{"formula": "InGaAsP", "sg": "R3m", "xc": "r²SCAN+rVV10", "bulk modulus [GPa]": 72}
{"formula": "Hf4MnZn3", "sg": "P4/mmm", "xc": "r²SCAN", "volume [Å³/atom]": 17.1}
{"formula": "hexagonal La1 Na1 Sn1", "sg": "P6₃/mmc, no. 194", "xc": "HSE", "calculated band gap [eV]": 0.00}
{"formula": "monoclinic Cd17 Hg15 O32", "sg": "C2/m, no. 12", "case": "NSP calculation", "xc": "r²SCANh", "formation energy [eV/atom]": -0.84}
{"formula": "SnSb2Te3", "sg": "P-3m1", "xc": "r²SCAN+rVV10", "shear modulus [GPa]": 8, "Young's modulus [GPa]": 24}
{"formula": "monoclinic Al1 Mn5(102̄)", "sg": "P2/m, no. 10", "xc": "r²SCAN", "surface energy [J/m2]": 1.69}
{"formula": "InSbTe3", "sg": "R3m", "xc": "rev-vdW-DF2", "net magnetic moment [μB/atom]": 0.00}
{"formula": "La2GaN3", "sg": "C2/c", "case": "(010) surface", "xc": "r²SCAN", "surface energy [J/m2]": 1.07}
{"formula": "orthorhombic Cd2 Mg1 S1 Se2", "sg": "Cmc2₁, no. 36", "xc": "a fit to the RPA's screening (on r²SCAN's bands)", "inverse range of the screening [Å⁻¹]": 1.19}
{"formula": "monoclinic H1 O8 V3", "sg": "P2₁/m, no. 11", "xc": "r²SCAN+rVV10", "calculated band gap [eV]": 2.23}
{"formula": "WSe11F72", "sg": "P-3", "xc": "optB86b-vdW", "formation energy [eV/atom]": -1.76}
{"formula": "tetragonal ordered Mg₀.₈Cd₀.₂Se", "sg": "I4̄, no. 82", "xc": "r²SCAN+rVV10", "shear modulus [GPa]": 17, "Young's modulus [GPa]": 45}
{"formula": "monoclinic Li32 Mo1 O64 Ta31", "sg": "Cm, no. 8", "xc": "r²SCAN", "density [g/cm³]": 9.51, "energy above competing phases [meV/atom]": 21, "cohesive energy [eV/atom]": 6.35}
{"formula": "tetragonal As4 Cd1 Ge1 In2", "sg": "I4̄2m, no. 121", "xc": "r²SCAN", "density [g/cm³]": 5.52, "energy above competing phases [meV/atom]": 6, "cohesive energy [eV/atom]": 2.91}
{"formula": "rhombohedral Ir1 Pt1", "sg": "R3̄m, no. 166", "xc": "r²SCAN", "shear modulus [GPa]": 121, "Young's modulus [GPa]": 323}
{"formula": "tetragonal In3 Pt12 Ti1", "sg": "P4/mmm, no. 123", "xc": "r²SCAN", "bulk modulus [GPa]": 227}
{"formula": "triclinic Cu1 O16 Pt3 S4", "sg": "P1̄, no. 2", "xc": "HSE", "calculated band gap [eV]": 2.39}
{"formula": "cubic Lu1 Ru1(110)", "sg": "Pm3̄m, no. 221", "xc": "r²SCAN", "surface energy [J/m2]": 1.88}
{"formula": "tetragonal Pd1 Ti2 V1", "sg": "P4/mmm, no. 123", "xc": "r²SCAN", "net magnetic moment [μB/atom]": 0.00}
{"formula": "tetragonal ordered Mg₀.₅Zn₀.₅S(112)", "sg": "P4̄m2, no. 115", "xc": "RPBE", "remark": "on (112), next to Mg and S", "barrier to splitting gaseous H2 in RPBE [eV]": 1.32, "transition-state energy for splitting H2 in RPBE [eV]": 1.32, "energy of H2's fragments side by side in RPBE [eV]": 1.19}
{"formula": "rhombohedral B2 O6 Pb1 Sn1(0001)", "sg": "R3̄, no. 148", "xc": "r²SCAN", "remark": "may be polar", "surface energy [J/m2]": 1.79}
{"formula": "hexagonal Al5 Ba1", "sg": "P6/mmm, no. 191", "xc": "r²SCAN", "density [g/cm³]": 3.46, "energy above competing phases [meV/atom]": 76, "cohesive energy [eV/atom]": 3.49, "states at Fermi level [per eV per atom]": 0.40}
{"formula": "rhombohedral As2 Cd1 K4", "sg": "R3̄m, no. 166", "xc": "r²SCAN", "volume [Å³/atom]": 38.4, "experiment": "volume = 38.42 Å³/atom (diffraction)"}
{"formula": "monoclinic Cr1 F6 Na3", "sg": "P2₁/c, no. 14", "xc": "r²SCAN", "formation energy [eV/atom]": -3.10}